Calculated properties

## Ga4SnO7 in Pmn21
HSE06 results
calculated band gap: 3.89 eV

## cubic ordered Ga0.5Al1.5O3 in Ia-3, cubic
HSE06 results
calculated band gap: 6.23 eV
observed: Ga0.5Al1.5O3 (alloy, R-3c): band gap = 7.88 eV (film, XPS energy-loss onset)

## α-bismuth tantalate
DD-r2SCANH with spin-orbit coupling results
calculated band gap: 4.81 eV
observed: BiTaO4 (phase not stated): band gap = 2.7 eV

## As2Se3 in P21
HSE06 results
calculated band gap: 1.74 eV
observed: As2Se3 (amorphous): optical gap = 1.76 eV (300 K, liquid quenched)

## beta-Y2Si2O7 in C2/m
DD-r2SCANH with spin-orbit coupling results
calculated band gap: 8.32 eV

## Gd5Ti2TaO14 in P1
HSE06 results
calculated band gap: 4.75 eV

## tetragonal Si7S4 in I-42m, tetragonal
r2SCAN results
calculated band gap: 1.06 eV

## tetragonal TlSb2O6 in P42/mnm, tetragonal
r2SCAN results
calculated band gap: 0.00 eV

## monoclinic NaGeTe2 in P2/c, monoclinic
HSE06 results
calculated band gap: 1.51 eV

## monoclinic Ba2Ti2NF9 in P2/c, monoclinic
r2SCANh results
calculated band gap: 4.41 eV

## monoclinic BiCuO2 in P21/m, monoclinic
DD-RSH-CAM with spin-orbit coupling results
calculated band gap: 2.49 eV

## hexagonal LiBr (lithium bromide) in P63/mmc, hexagonal
HSE06 results
calculated band gap: 6.18 eV
observed: LiBr (Fm-3m): band gap = 7.6 eV